Q: What does DFT-PBEsol give for the Ta2NbC3(100) surface (C2/m) (13.3-Å-thick slab)?
A: The ⟨dNN⟩ is 2.166 angstrom, the height difference between the highest and lowest nuclei in the film is 11.21 angstrom and the shortest nearest-neighbor distance is 2.060 angstrom.

Q: What does PBE+D3(BJ) give for SnMoS4 (P-6m2)?
A: The enthalpy of formation is -0.5 eV/atom.

Q: What does DFT (LDA) give for Cd2Zn8S8TeSe (Pm)?
A: The me* is 0.12 m0.

Task: estimate the DFT-PBE result for the (100) surface of PdNiSi2 (Pmn21) (6.8 Å film).
Answer: WF 4.6 eV

Task: estimate the DFT-PBEsol result for O3-NaCoO2 (R-3m).
Answer: lattice parameter a 2.890 angstrom and unit-cell parameter c 15.38 angstrom
In the lab, it shows a = 2.889, c = 15.609 Å (O3 three-layer trigonal, single crystal, hexagonal setting, single-crystal diffraction).

Task: estimate the DFT-r2SCAN result for the (110) surface of Mg2Pb (Fm-3m) (19.6 Å film) (remark: doubtful: it includes the strain energy of another functional's geometry).
Answer: γ_surf 0.6 J/m2

Task: estimate the DFT-r2SCAN result for the HfTiCSi(100) surface (Pmn21) (9.1-Å-thick slab).
Answer: mean density of states in a window of roughly ±0.2 eV centred on EF 0.631 states/eV per atom

Task: estimate the DFT-PBE result for the CoNi3B2(110) surface (Fmm2) (3.6-Å-thick slab).
Answer: mean density of states in a window of roughly ±0.2 eV centred on EF 0.913 states/eV per atom, degree of spin polarisation around EF -45.71 % and largest local spin magnetic moment μ_spin 1.222 μ_B

Q: What does DFT-PBE give for the Mn2RuGe(100) surface (Ama2) (4.1-Å-thick slab)?
A: The mean density of states in a window of roughly ±0.2 eV centred on EF is 1.002 states/eV per atom, the degree of spin polarisation around EF is -8.09 % and the largest local spin magnetic moment μ_spin is 2.788 μ_B.

Q: What does PBE+D3(BJ) give for a 2D form of Sb2S3 (C2/m) (number of layers: 2)?
A: The ⟨dNN⟩ is 2.509 angstrom, the thickness between the outermost atoms is 15.62 angstrom and the average interlayer spacing is 9.009 angstrom.

Q: What does DFT-PBE give for CsRbAgInCl6 (F-43m)?
A: The average volume per atom is 30 Å³ per atom.

Q: What does DFT-PBEsol give for the In(101) surface (I4/mmm) (11.1-Å-thick slab) (remark: doubtful: it includes the strain energy of another functional's geometry)?
A: The γ_surf is 0.4 J/m2.
As measured, In (I4/mmm) has a mean surface energy of 0.63 J/m² (generally measured just below the melting point).

Q: What does DFT-PBE give for a 2D form of TiReS4 (biaxially strained in-plane by -0.75%)?
A: The WF is 5.8 eV.

Task: estimate the r2SCAN+rVV10 result for rock-salt SiC.
Answer: average volume per atom 8 Å³ per atom
In experiments on SiC (R3m), the volume is 10.33 Å³/atom (diffraction).

Q: What does DFT-PBEsol give for the Rb3BrI2(110) surface (P4/mmm) (9.1-Å-thick slab)?
A: The ionization potential (IP) is 5.0 eV.

Q: What does DFT-PBEsol give for the (11-20) surface of ScAlO3 (R3c) (10.2 Å film)?
A: The electron affinity is 2.9 eV.

Q: What does DFT-PBEsol give for the (110) surface of CuAlTe2 (I-42d) (4.2 Å film)?
A: The electron affinity is 3.7 eV.

Q: What does MACE-MPA-0 (machine-learned potential) give for VSnH (P-6m2) (remark: doubtful: it relaxed to a cell whose proportions differ from the given one's by over 8%)?
A: The K0 is 108 GPa.

Task: estimate the DFT-PBE result for Mg2AsI (R3m).
Answer: me* 0.16 m0

Task: estimate the DFT-PBEsol result for the neutral Sb vacancy (VSb) (site 2 of 2) in CdSb2TiS6 (R3) (30 atoms per supercell).
Answer: average outward breathing displacement of the defect's nearest neighbours 0.025 angstrom and maximum atomic displacement in the host lattice 0.239 angstrom

Task: estimate the DFT (LDA) result for the TiVCo2Si2(010) surface (P21/m) (7.2-Å-thick slab).
Answer: mean density of states in a window of roughly ±0.2 eV centred on EF 1.107 states/eV per atom

Q: What does B3LYP give for RbKCl2 (P4/mmm)?
A: The calculated widest DOS gap near the Fermi level EF is 6.960 eV and the calculated energy of the lowest unoccupied state relative to the highest occupied state is 6.960 eV.

Task: estimate the PW91+SOC result for the W2Mo(001) surface (Fmmm) (6.7-Å-thick slab).
Answer: mean density of states in a window of roughly ±0.2 eV centred on EF 0.930 states/eV per atom

Q: What does SCAN give for a Bi dopant on a Te site (BiTe) in wurtzite MgTe (-0.5% biaxial strain in the (0001) plane, 1/18 doping)?
A: The net spin magnetic moment per cell is 1 μ_B and the largest local spin magnetic moment μ_spin is 0.385 μ_B.

Task: estimate the DFT-PBE result for the MoC(10-10) surface (P63/mmc) (5.0-Å-thick slab).
Answer: γ_surf 2.3 J/m2

Task: estimate the DFT-PBE result for a slab model of the (11-20) surface of ZnSiPAs (≈8-Å-thick layer, indices in the ordered crystal's lattice basis).
Answer: ionization potential (IP) 5.0 eV

Q: What does DFT-HSE06 give for the In2AlNP2(11-20) surface (P3m1) (3.8-Å-thick slab)?
A: The calculated E_gap is 2.8 eV.

Q: What does PET-OMAD-S (machine-learned potential) give for Sn2Si3Ge5 (Imm2)?
A: The K0 is 63 GPa.

Task: estimate the PET-MAD-S 1.6 (machine-learned potential) result for Sn3PbSe4 (Pm-3m).
Answer: K0 49 GPa

Task: estimate the r2SCAN+SOC result for a C dopant on a N site (CN) in WMoN2 (P63/mmc) (1 in every 16 substituted).
Answer: mean density of states in a window of roughly ±0.4 eV centred on EF 0.361 states/eV per atom

Q: What does AM05 give for Bi2P2Te2S (P2/m)?
A: The mean density of states in a window of roughly ±0.4 eV centred on EF is 0.364 states/eV per atom.

Task: estimate the DFT (LDA) result for a neutral Si vacancy in GeSiCSn (R3m) (28-atom cell, from the pure elements) (remark: doubtful: it includes the strain energy of another functional's geometry).
Answer: defect formation enthalpy ΔHf 2.9 eV